KInO2 (space group P6_3/mmc, no. 194), +1% biaxial strain in the (11-20) plane by MACE-MPA-0 (machine-learned potential) => atomic volume 15.4 Å3/atom
Cd3GeI8 (space group R-3m, no. 166) by rVV10 => atomic volume 36.8 Å3/atom
MgBi2 (space group I4_122, no. 98) by LDA => atomic volume 31.4 Å3/atom
α-cristobalite SiO2 (space group P41212) by PBEsol => atomic volume 14.9 Å3/atom [measured: volume = 14.27 Å³/atom (296 K, diffraction)]
AlPSe4 (space group I-4, no. 82) by r2SCAN => atomic volume 26.7 Å3/atom
Ni5SbTe2 (space group I4/mmm, no. 139), at 8 GPa by rVV10 => atomic volume 16.0 Å3/atom
NiBi2 (space group C2/m), at 0.5 GPa by SG4 => atomic volume 22.6 Å3/atom
hcp Ba (space group P63/mmc) by PET-OMAD-S (machine-learned potential) => atomic volume 58.3 Å3/atom [measured: Ba (Im-3m): volume = 62.50 Å³/atom (5 K, diffraction)]
TaNbAu10 (space group C2/m, no. 12) by r2SCAN+D3(BJ)-ATM => atomic volume 17.5 Å3/atom
Al7As2Sb5 (space group R3m, no. 160), -1% uniaxial strain along [11-20] by HSE06 => atomic volume 27.3 Å3/atom
YCo2Ge2 (space group Fmmm) by r2SCAN => atomic volume 15.5 Å3/atom
V4GaGe (space group P4/mmm, no. 123), +2% biaxial strain in the (001) plane by r2SCAN => atomic volume 13.9 Å3/atom
Hg2Tl4ClF3 (space group C222, no. 21) by PBEsol => atomic volume 26.0 Å3/atom
SrInAlSe4 (space group P4/nbm, no. 125) by PBEsol => atomic volume 27.8 Å3/atom
MgSn2O5 (space group Cmcm, no. 63) by rigid-ion Morse (force field) => atomic volume 13.0 Å3/atom
SrCu2SiSe2Te2 (space group C2, no. 5) by vdW-DF3-opt2 => atomic volume 25.2 Å3/atom
wurtzite CdS, +2% uniaxial strain along [0001] by r2SCAN+D3(BJ)-ATM => atomic volume 25.3 Å3/atom [measured: unstrained CdS (P63mc): volume = 25.12 Å³/atom (diffraction)]
c-BN, -1.2% uniaxial strain along [001] by optB88-vdW => atomic volume 5.9 Å3/atom [measured: unstrained BN (F-43m): volume = 5.91 Å³/atom (diffraction)]
Cd3HgTe4 (space group R3m, no. 160), +1.5% uniaxial strain along [1-100] by PET-OMat-S (machine-learned potential) => atomic volume 36.7 Å3/atom
AuCu2Zn (space group P4/mmm, no. 123) by HISS => atomic volume 13.9 Å3/atom
InN (space group F-43m, no. 216) by PBEsol => atomic volume 15.5 Å3/atom [measured: InN (P63mc): volume = 15.39 Å³/atom (diffraction)]
Cu2ZrTe3 (space group C2/m, no. 12) by HSEsol => atomic volume 24.4 Å3/atom
AuGeAs (space group R3m, no. 160) by PBEsol+D3 => atomic volume 23.1 Å3/atom
In3Al2Sb5 (space group Cm) by PET-MAD-S 1.6+D3(BJ) (machine-learned potential) => atomic volume 32.1 Å3/atom
RbSi (space group P-62m) by PBEsol => atomic volume 44.3 Å3/atom [measured: RbSi (P-43n): volume = 34.66 Å³/atom (293 K, diffraction)]
PCl3 (space group P6_3, no. 173), at 0.5 GPa by PBEsol+D3(BJ) => atomic volume 24.7 Å3/atom
Nb3Ru (space group P4/mmm) by PBEsol => atomic volume 16.3 Å3/atom
Cs2SiF6 (space group Fm-3m) by PBEsol => atomic volume 19.1 Å3/atom [measured: volume = 19.52 Å³/atom (diffraction)]
CoPt3 (space group C2/m, no. 12) by r2SCAN => atomic volume 14.5 Å3/atom [measured: CoPt3 (Pm-3m): volume = 14.06 Å³/atom (diffraction)]
Au3PS4 (space group I-42m, no. 121) by PBEsol => atomic volume 20.4 Å3/atom
Ta3W (space group P4/mmm, no. 123) by LDA => atomic volume 16.6 Å3/atom
TeSe2 (space group C2/m, no. 12) by HSE06+D3(BJ) => atomic volume 25.8 Å3/atom